Cs3AgTe (P63/m) / SevenNet-0 (machine-learned potential) / Voigt–Reuss–Hill shear modulus: 2.94 GPa / polycrystalline Young's modulus (Hill): 8.04 GPa / elastic constant C11: 11.86 GPa / elastic constant C12: 10.11 GPa / elastic constant C13: 5.63 GPa / elastic constant C33: 26.74 GPa
B-tantalum pentoxide (#15), -1% (001) biaxial strain / HSE06 / calculated lowest direct band-gap energy E_dir: 5.040 eV [observed: unstrained Ta2O5 (Amm2): band gap 4.0 eV (powder, diffuse reflectance)]
AlB2-type calcium disilicide / HSE06 / near-Fermi-level density of states (DOS, window half-width ≈ 0.2 eV): 0.477 states/eV per atom / mean Fermi velocity ⟨vF⟩: 7.046 10⁵ m/s
Ni2Cl5F3 (#8), at the lattice parameters of Pd2Cl5F3 / r²SCAN / net spin moment: 0.2 Bohr magnetons per atom
Cu2ScGaSe4 (#121) / PBEsol / bulk modulus B: 69 GPa
Rh2AgCu3 (#123), at the lattice parameters of Rh2AgZn3 / SOGGA11 / net spin moment: 0.2 Bohr magnetons per atom
ordered Cu2Sn0.5Ge0.5S3 (#8) / HSE12 / V/N: 19 A^3/atom
Sc2FeRuIn2 (#38) / r²SCAN (remark: without LO-TO splitting) / highest optical phonon frequency at Γ: 282 cm-1
Nb4TaC2N3 (P-6m2) / HSE06 / near-Fermi-level density of states (DOS, window half-width ≈ 0.2 eV): 0.328 states/eV per atom
C4N6 (#64), at 6 GPa / rVV10 / V/N: 11 A^3/atom [observed: C4N6 (Cmce) at ambient pressure: volume 14.21 Å³/atom (150 K, diffraction)]
Ca2Pt2Sn (#71) / PBEsol / polycrystalline longitudinal elastic wave velocity vl: 3.945 km/s / polycrystalline transverse sound velocity: 2.062 km/s / elastic Debye temperature θD: 244.8 K
K2CaH3F (#71) / PET-MAD-S 1.6 (machine-learned potential) (remark: without LO-TO splitting) / highest optical phonon frequency at Γ: 1304 cm-1
LiTaRuSi (#216) / PET-OMat-S (machine-learned potential) / heat of formation: -0.5 eV atom⁻¹
RbMgAuTe2 (Cmme) / SOGGA (remark: without LO-TO splitting) / highest optical phonon frequency at Γ: 286 cm-1
Ti4WCo3 (P4/mmm) / r²SCAN / V/N: 14 A^3/atom
HfZn3 (#221) / PBEsol / near-Fermi-level density of states (DOS, window half-width ≈ 0.2 eV): 0.607 states/eV per atom / mean Fermi velocity ⟨vF⟩: 4.764 10⁵ m/s / Voigt–Reuss–Hill shear modulus: 48.78 GPa / polycrystalline Young's modulus (Hill): 128.1 GPa / elastic constant C11: 144.1 GPa / elastic constant C12: 99.03 GPa
cubic germanium telluride (#225) / r²SCAN / unit-cell edge length a: 5.975 Å / density: 6.234 g/cc / mean nearest-neighbour (NN) spacing: 2.988 Å / average distance between Ge and its 6 nearest neighbours: 2.988 Å [observed: a = 6 Å (cubic rock-salt), density 6.14 g/cm³ (halite)]
B2 IrAl (Pm-3m) / r2SCAN+rVV10 / calculated band gap: 0.0 eV
Ta3V2CN4 (#156) / LDA / V/N: 10 A^3/atom
B2 CuPd / r²SCAN / unit-cell edge length a: 2.983 Å / density: 10.63 g/cc / mean nearest-neighbour (NN) spacing: 2.584 Å / average distance between Pd and its 8 nearest neighbours: 2.584 Å [observed: a = 2.99 Å (CsCl type)]
SrPbCdO2ICl (#8), at the lattice parameters of CaPbCdO2ICl / r²SCAN / mean nearest-neighbour (NN) spacing: 2.415 Å / average Sr-site bond length (3 nearest neighbors): 2.398 Å
TaWSiC3 (#156) / optB88-vdW (remark: without LO-TO splitting) / highest optical phonon frequency at Γ: 725 cm-1
ordered BiSbSTe1.5Se0.5 (#8) / r2SCAN+D3(BJ) / average distance between Te and its 3 nearest neighbours: 3.119 Å / average distance between Se and its 3 nearest neighbours: 2.853 Å
ordered ZnSe0.2Te0.8 (#166) / optB86b-vdW (remark: doubtful) / near-Fermi-level density of states (DOS, window half-width ≈ 0.2 eV): 0.405 states/eV per atom